Pd4NiAuIn6 (space group I4/mmm, #139) by DFT-HSE06 => enthalpy of formation -0.5 eV per atom
TiCrAlC (space group P-3m1, #164) by PET-OMat-S (machine-learned potential) => enthalpy of formation -0.5 eV per atom
Ba2PbScTi2O9 (space group P-3m1, #164) by MACE-MPA-0 (machine-learned potential) => enthalpy of formation -2.9 eV per atom
BaSi2 (space group P6/mmm) by RPA@r2SCAN => enthalpy of formation -0.3 eV per atom; vs measured: BaSi2 (Pnma): formation enthalpy = -140 kJ/mol (powder, Knudsen effusion vapour pressures)
SrPtSbAs (space group Cm, #8) by r2SCAN-L (remark: doubtful: it includes the strain energy of another functional's geometry) => enthalpy of formation -0.8 eV per atom
Zr2PtSiGe (space group I4/m, #87) by N12 => enthalpy of formation -1.1 eV per atom
MnBGe (space group P21/m) by PET-OMat-S (machine-learned potential) => enthalpy of formation -0.1 eV per atom
Ba2FeBiO6 (space group Fm-3m, #225) by MS-B86bl (remark: not the ground state) => enthalpy of formation -1.8 eV per atom
Cs2TiF2Br2Cl2 (space group Fmmm) by BLYP (remark: doubtful: it includes the strain energy of another functional's geometry) => enthalpy of formation -2.5 eV per atom
MgCd3Po4 (space group P-43m) by DFT-HSE06 => enthalpy of formation -0.5 eV per atom
Ga2SSeTe (space group Cm, #8) by SevenNet-l3i5 (machine-learned potential) => enthalpy of formation -0.5 eV per atom
Au3NbTe4 (space group Ima2, #46) by vdW-DF2 (remark: doubtful: it includes the strain energy of another functional's geometry) => enthalpy of formation 0.1 eV per atom
Cd3SnS3Te (space group Amm2) by DFT-r2SCAN => enthalpy of formation -0.5 eV per atom
In4PSb3 (space group R3m) by DFT-r2SCAN => enthalpy of formation -0.2 eV per atom
MgCuZn2Se4 (space group I-42m, #121) by AM05 (remark: doubtful: it includes the strain energy of another functional's geometry) => enthalpy of formation -0.6 eV per atom
Cd4Bi2O (space group I4/mmm, #139) by DFT-r2SCAN => enthalpy of formation -0.2 eV per atom
CaAlCl6 (space group Fm-3m) by DFT-r2SCAN => enthalpy of formation -1.7 eV per atom
ZrV2SnSe8 (space group P-3m1, #164), ferromagnetic by DFT (LDA) (remark: doubtful: it includes the strain energy of another functional's geometry) => enthalpy of formation -0.7 eV per atom
CoAg3Sn4 (space group P-3m1, #164) by MACE-MPA-0 (machine-learned potential) => enthalpy of formation 0.0 eV per atom
Ge3SnC6 (space group R3m, #160) by r2SCAN+rVV10 => enthalpy of formation 0.8 eV per atom
YScTl2Se4 (space group P2/m) by PET-OMAD-S (machine-learned potential) => enthalpy of formation -1.3 eV per atom
V2Co4PtGeSi4 (space group I4mm) by MACE-MPA-0 (machine-learned potential) => enthalpy of formation -0.4 eV per atom
Mn3Sn (space group P63/mmc) by MACE-MPA-0 (machine-learned potential) => enthalpy of formation 0.1 eV per atom
MoRhNi2 (space group P4/mmm) by DFT-r2SCAN => enthalpy of formation 0.0 eV per atom